DFT results

Calculations on trigonal CsAsTeO6 in P312, No. 149 with DFT-r2SCAN yield an average volume per atom of 16.7 Å3/atom.

Calculations on CsPbBiS3 in P3m1 with r2SCAN+rVV10 yield an average volume per atom of 29.0 Å3/atom.

Calculations on defect chalcopyrite HgAl2S4 with DFT-HSE06 yield a calculated Eg of 3.14 eV.

With DFT-HSE06, we obtain for orthorhombic Li2GeO3 in Cmc2_1, No. 36 a calculated minimum direct band gap of 5.65 eV. In experiments on it, the optical gap is 6.0 eV.